DFT results

| Formula | Space group | System | lab value | Method | Ionization potential [eV] |
|---|---|---|---|---|---|
| zinc-blende GaP | F-43m | (110) surface, 3.9 Å film | ionisation energy 5.95 eV ((110) face) | HSE06@PBE | 6.07 |